First-principles data

triclinic ZnIn2Te2Se2 (P1, no. 1) was studied in r2SCAN+rVV10 and r2SCAN, where its frequency of the strongest Raman-active phonon equals 117 cm^-1, its percentage share of the strongest Raman line in the spectrum's area equals 48, its Raman efficiency of the strongest peak equals 8700 ×10⁻⁹ per cm per sr, its sum of the scattering efficiencies of all Raman lines equals 18000 ×10⁻⁹ per cm per sr and its average electronic dielectric constant equals 7.89. Sm2SCl4 (C2/c) was studied in r2SCAN, where its frequency of the strongest Raman-active phonon equals 207 cm^-1, its percentage share of the strongest Raman line in the spectrum's area equals 13, its Raman efficiency of the strongest peak equals 67 ×10⁻⁹ per cm per sr, its sum of the scattering efficiencies of all Raman lines equals 520 ×10⁻⁹ per cm per sr and its average electronic dielectric constant equals 4.24. triclinic MgAl2TeSe3 (P1, no. 1) was studied in r2SCAN+rVV10 and r2SCAN, where its frequency of the strongest Raman-active phonon equals 117 cm^-1, its percentage share of the strongest Raman line in the spectrum's area equals 32, its Raman efficiency of the strongest peak equals 710 ×10⁻⁹ per cm per sr, its sum of the scattering efficiencies of all Raman lines equals 2200 ×10⁻⁹ per cm per sr and its average electronic dielectric constant equals 5.34. monoclinic PdGeS3 (C2/m, no. 12) was studied in r2SCAN+rVV10 and r2SCAN, where its frequency of the strongest Raman-active phonon equals 134 cm^-1, its percentage share of the strongest Raman line in the spectrum's area equals 18, its Raman efficiency of the strongest peak equals 3200 ×10⁻⁹ per cm per sr, its sum of the scattering efficiencies of all Raman lines equals 18000 ×10⁻⁹ per cm per sr and its average electronic dielectric constant equals 7.17. Within r2SCAN+rVV10 and r2SCAN, rhombohedral AgScTe2 (R3m, no. 160) is found to have a frequency of the strongest Raman-active phonon of 56 cm^-1, a percentage share of the strongest Raman line in the spectrum's area of 35, a Raman efficiency of the strongest peak of 3400 ×10⁻⁹ per cm per sr, a sum of the scattering efficiencies of all Raman lines of 9800 ×10⁻⁹ per cm per sr and an average electronic dielectric constant of 10.71. Within r2SCAN, C15 TiCo2 (Fd-3m, no. 227) is found to have a frequency of the strongest Raman-active phonon of 183 cm^-1. Al5O6(BO3) (Cmc21) was studied in r2SCAN, where its frequency of the strongest Raman-active phonon equals 1020 cm^-1, its percentage share of the strongest Raman line in the spectrum's area equals 12, its Raman efficiency of the strongest peak equals 1.9 ×10⁻⁹ per cm per sr, its sum of the scattering efficiencies of all Raman lines equals 16 ×10⁻⁹ per cm per sr and its average electronic dielectric constant equals 2.58. Ca5(PO4)3F (P63/m) was studied in r2SCAN, where its frequency of the strongest Raman-active phonon equals 958 cm^-1, its percentage share of the strongest Raman line in the spectrum's area equals 41, its Raman efficiency of the strongest peak equals 49 ×10⁻⁹ per cm per sr, its sum of the scattering efficiencies of all Raman lines equals 120 ×10⁻⁹ per cm per sr and its average electronic dielectric constant equals 2.76. Experimentally, it has an electronic permittivity of 2.66 (apatite, in the basal plane). Within r2SCAN, monoclinic CaZnSiO4·H2O (Cc, no. 9) is found to have a frequency of the strongest Raman-active phonon of 2987 cm^-1, a percentage share of the strongest Raman line in the spectrum's area of 14, a Raman efficiency of the strongest peak of 23 ×10⁻⁹ per cm per sr, a sum of the scattering efficiencies of all Raman lines of 170 ×10⁻⁹ per cm per sr and an average electronic dielectric constant of 2.86. tetragonal Ag2CuPS4 (I-4, no. 82) was studied in r2SCAN, where its frequency of the strongest Raman-active phonon equals 388 cm^-1, its percentage share of the strongest Raman line in the spectrum's area equals 47, its Raman efficiency of the strongest peak equals 7800 ×10⁻⁹ per cm per sr, its sum of the scattering efficiencies of all Raman lines equals 16000 ×10⁻⁹ per cm per sr and its average electronic dielectric constant equals 7.34. Within r2SCAN+rVV10 and r2SCAN, monoclinic Ag2HgSiTeS3 (Cm, no. 8) is found to have a frequency of the strongest Raman-active phonon of 172 cm^-1, a percentage share of the strongest Raman line in the spectrum's area of 22, a Raman efficiency of the strongest peak of 2000 ×10⁻⁹ per cm per sr, a sum of the scattering efficiencies of all Raman lines of 9100 ×10⁻⁹ per cm per sr and an average electronic dielectric constant of 7.83. Within r2SCAN+rVV10 and r2SCAN, β-V2O5 is found to have a frequency of the strongest Raman-active phonon of 981 cm^-1, a percentage share of the strongest Raman line in the spectrum's area of 15, a Raman efficiency of the strongest peak of 1900 ×10⁻⁹ per cm per sr, a sum of the scattering efficiencies of all Raman lines of 12000 ×10⁻⁹ per cm per sr and an average electronic dielectric constant of 6.11. Experiment gives V2O5 (Pmmn) an electronic permittivity of 4. MgSiP2 (Pna21) was studied in r2SCAN, where its frequency of the strongest Raman-active phonon equals 201 cm^-1, its percentage share of the strongest Raman line in the spectrum's area equals 16, its Raman efficiency of the strongest peak equals 160 ×10⁻⁹ per cm per sr, its sum of the scattering efficiencies of all Raman lines equals 960 ×10⁻⁹ per cm per sr and its average electronic dielectric constant equals 7.68. Experiment gives MgSiP2 (I-42d) an electronic permittivity of 7.622 (single crystal, along c, ellipsometry). monoclinic Cd3Te2Se (Cc, no. 9) was studied in r2SCAN+rVV10 and r2SCAN, where its frequency of the strongest Raman-active phonon equals 117 cm^-1, its percentage share of the strongest Raman line in the spectrum's area equals 27, its Raman efficiency of the strongest peak equals 180 ×10⁻⁹ per cm per sr, its sum of the scattering efficiencies of all Raman lines equals 660 ×10⁻⁹ per cm per sr and its average electronic dielectric constant equals 7.24. Within r2SCAN, hexagonal NdP3O9·3H2O (P-6, no. 174) is found to have a frequency of the strongest Raman-active phonon of 63 cm^-1, a percentage share of the strongest Raman line in the spectrum's area of 14, a Raman efficiency of the strongest peak of 42 ×10⁻⁹ per cm per sr, a sum of the scattering efficiencies of all Raman lines of 310 ×10⁻⁹ per cm per sr and an average electronic dielectric constant of 2.52. Within r2SCAN, cubic HgZn3S4 (P-43m, no. 215) is found to have a frequency of the strongest Raman-active phonon of 318 cm^-1, a percentage share of the strongest Raman line in the spectrum's area of 65, a Raman efficiency of the strongest peak of 450 ×10⁻⁹ per cm per sr, a sum of the scattering efficiencies of all Raman lines of 690 ×10⁻⁹ per cm per sr and an average electronic dielectric constant of 6.12.